First-principles data

## In2GaN3 in P-3m1
HSE03 results
calculated smallest direct gap: 1.530 eV

## NiAs-type ScTe
r²SCAN results
remark: without LO-TO splitting
highest zone-center phonon frequency: 207 cm⁻¹

## AgPt in P4/mmm
LDA results
remark: doubtful
density of states within about 0.4 eV of the Fermi level: 0.654 states/eV per atom

## Ti2AlC MAX phase, -1% equibiaxial strain in (0001)
CHGNet 0.3.0 (machine-learned potential) results
energy relative to the unstrained cell: 2.052 meV/atom
mean in-plane stress, positive in tension: -2.354 GPa

## wurtzite BeS
GGA-PBE results
shear modulus (Hill average): 65.38 GPa
Young's modulus (Hill average): 159.0 GPa
elastic constant C11: 186.8 GPa
elastic constant C12: 53.43 GPa
elastic constant C13: 35.94 GPa

## 2H-SiC, at p = 1.5 GPa
GGA-PBEsol results
lowest optical phonon at the zone centre (negative if imaginary): 251.8 cm⁻¹
mean lattice thermal conductivity at 300 K: 519.5 W/(m K)
lattice thermal conductivity across the c axis at 300 K: 544.0 W/(m K)
lattice thermal conductivity along the c axis at 300 K: 470.6 W/(m K)
mean lattice thermal conductivity at 300 K with a single isotope of each element: 590.3 W/(m K)
experiment: SiC (4H, P63mc) at ambient pressure: thermal conductivity = 345 W/(m K) (single crystal, along c, 300 K, semi-insulating); SiC (6H, P63mc) at ambient pressure: thermal conductivity = 490 W/(m K) (single crystal, in the basal plane, 300 K, high purity); SiC (phase not stated) at ambient pressure: thermal conductivity = 4.9 W/(cm K), or 490 W/(m K) (300 K)

## CaAl2Si2-type BaCd2As2 in P-3m1
PW91 results
volume: 28.2 Å³ per atom

## Mg3Sb2 in P-3m1, -0.5% uniaxial strain along [11-20]
GGA-PBEsol results
volume: 25.8 Å³ per atom
experiment: unstrained Mg3Sb2 (P-3m1): volume = 26.18 Å³/atom (diffraction)

## rhombohedral Sb in R-3m, at p = 0.5 GPa
GGA-PBE results
remark: doubtful
density of states within about 0.2 eV of the Fermi level: 0.066 states/eV per atom

## cubic CdS in F-43m
r²SCAN+D4 results
formation energy: -0.83 eV per atom
experiment: formation enthalpy = -148 kJ/mol (give or take 0.022, at 298 K, by oxide melt solution calorimetry)

## beta-Sn in I41/amd
PET-OMAD-S (machine-learned potential) results
shear modulus (Hill average): 11.78 GPa
Young's modulus (Hill average): 32.96 GPa
elastic constant C11: 66.64 GPa
elastic constant C12: 63.56 GPa
elastic constant C13: 30.63 GPa
elastic constant C33: 103.7 GPa
experiment: shear modulus = 20.8 GPa, Young's modulus = 54.3 GPa (tetragonal, polycrystal), C11 = 75.29 GPa (white tin, single crystal, 288 K), C12 = 57.9 GPa (β, single crystal, 77 K), C13 = 35.78 GPa (β-Sn (white), 300 K), C33 = 88.4 GPa (β-Sn (white), 300 K)

## cubic AlP, +2% [001] uniaxial strain, lateral dimensions fixed
GGA-PBEsol results
hole mass (harmonic mean over directions): 0.339 m_e
energy relative to the unstrained cell: 3.148 meV/atom
uniaxial stress, positive in tension: 2.527 GPa